{"formula": "SrY₂O₄ (strontium yttrium oxide)", "sg": "No. 62", "xc": "r²SCAN", "volume [Å³/atom]": 14.6, "experiment": "volume = 14.58 Å³/atom (diffraction)"}
{"formula": "Pd₄Se(100) surface", "sg": "No. 114", "case": "terminated by half a plane of Se over Pd", "xc": "r²SCAN", "surface energy [J/m2]": 1.20}
{"formula": "alpha-barium dichromate(010) surface", "case": "terminated by 2 O over 4 O, 2 O and 2 Cr, from the bulk band edges", "xc": "HSE06", "electron affinity [eV]": 5.56}
{"formula": "Mg2Al2S5", "sg": "P-3m1", "case": "Si on Al's site", "xc": "r2SCAN+rVV10 with HSE06 band edges", "transition level above valence band (+1/-1) [eV]": 1.81, "transition level below conduction band (+1/-1) [eV]": 1.12}
{"formula": "Cs2O2", "sg": "Immm", "case": "F on O's site", "xc": "r2SCAN+rVV10 with HSE06 band edges", "remark": "further charges may be stable", "zero phonon line (electron capture at charge 0) [eV]": 2.12, "relaxation energy (electron capture at charge 0) [eV]": 0.85, "mean phonon energy (electron capture at charge 0) [meV]": 30, "lower bound on the Huang Rhys factor (electron capture at charge 0)": 28.5, "classical barrier to nonradiative capture (electron capture at charge 0) [eV]": 0.47, "emission peak if radiative (electron capture at charge 0) [eV]": 1.27}
{"formula": "Ag₂ZnI₄ (silver tetraiodozincate)", "sg": "No. 31", "case": "(010) surface plane, terminated by Ag₂I₂ over Zn", "xc": "r2SCAN+rVV10", "filled surface states above valence top [eV]": 0.13, "tensile surface stress averaged over directions [N/m]": 0.0}
{"formula": "ZnIn2Te4", "sg": "I-4", "case": "Zn migration by the vacancy mechanism, charge: 2, path: the easiest", "xc": "r2SCAN+rVV10 on a learned potential's paths", "migration barrier [eV]": 1.31}
{"formula": "BaCaO₂", "sg": "No. 62", "case": "substitutional Ce impurity at the Ca site", "xc": "r2SCAN with HSE06 band edges", "remark": "further charges may be stable", "unpaired electrons (charge +2)": 0.00, "unpaired electrons (charge +1)": 1, "unpaired electrons (charge 0)": 2}
{"formula": "SrMgSn(100) surface", "sg": "No. 62", "case": "terminated by Sr over Mg", "xc": "r²SCAN", "tensile surface stress averaged over directions [N/m]": 0.5}
{"formula": "FeAl₃Si₂(001) surface", "sg": "No. 60", "case": "terminated by half a plane of Al over Al and Si", "xc": "r²SCAN", "work function [eV]": 4.23}
{"formula": "α-vanadium(V) oxide", "sg": "No. 59", "case": "H interstitial defect, in the growth that favours it most", "xc": "r2SCAN+rVV10 with HSE06 band edges", "formation energy with Fermi level in mid gap [eV]": -0.62}
{"formula": "LaY₀.₁₂₅In₀.₈₇₅O₃", "sg": "No. 62", "case": "random solid solution", "xc": "r²SCAN", "mixing energy [meV/atom]": 2.1, "interaction parameter [eV per shared site]": 0.097, "density [g/cm³]": 6.97, "volume above Vegard's law [%]": 0.0}
{"formula": "bixbyite indium(III) oxide", "sg": "No. 206", "case": "substitutional Hf impurity at the In site complexed with a substitutional C impurity at the O site", "xc": "r²SCAN", "remark": "the host may rearrange around C_O–Hf_In(+5); C_O–Hf_In(+5) may not be converged; C_O–Hf_In(+2) has rearranged away from the named sites", "transition level above valence band (+5/+2) [eV]": 1.13}
{"formula": "Cu₂ZnSi₀.₇₅Sn₀.₂₅S₄", "sg": "No. 31", "case": "random solid solution", "xc": "r²SCAN", "mean nearest neighbour distances (Si–S) [Å]": 2.15, "mean nearest neighbour distances (Sn–S) [Å]": 2.41}
{"formula": "Ba2Sn3O8", "sg": "C2/m", "case": "Ba vacancy", "xc": "r2SCAN with HSE06 band edges", "emission width at 300 K (electron capture at charge -1) [eV]": 0.65}
{"formula": "Ag2CdSiTe4", "sg": "I-42m", "case": "Te vacancy, in the growth that favours it most", "xc": "r2SCAN+rVV10 with HSE06 band edges", "formation energy with Fermi level at valence band top (charge +2) [eV]": 2.02, "formation energy with Fermi level at valence band top (charge +1) [eV]": 2.32, "formation energy with Fermi level at valence band top (charge -1) [eV]": 2.67, "formation energy with Fermi level at valence band top (charge -2) [eV]": 3.58}